Simulation summary

* Sc5In2N7 in I4/mmm, +1.5% uniaxial deformation along [001]: PET-OMat-S (machine-learned potential) volume 12.1 Å³ per atom
* In3P2As in P3m1: DFT (LDA) volume 25.4 Å³ per atom
* cubic gallium arsenide, (110)-plane biaxial strain: +2%: MACE-MPA-0 (machine-learned potential) volume 24.3 Å³ per atom [observed: unstrained GaAs (F-43m): volume 22.59 Å³/atom (diffraction)]
* V3PdCu3Mg in P4mm, (001)-plane biaxial strain: -2.4%: DFT-PBEsol volume 13.0 Å³ per atom
* FeCoPtNi in Pmmm: SevenNet-l3i5 (machine-learned potential) volume 12.3 Å³ per atom
* rock-salt barium selenide: DFT-PBE volume 37.2 Å³ per atom [observed: volume 35.94 Å³/atom (diffraction)]
* ordered Ge0.75Si0.25 in P-6m2: Tersoff (force field) volume 21.9 Å³ per atom
* Ga2SbAs in P-4m2: PET-MAD-S 1.6 (machine-learned potential) volume 25.8 Å³ per atom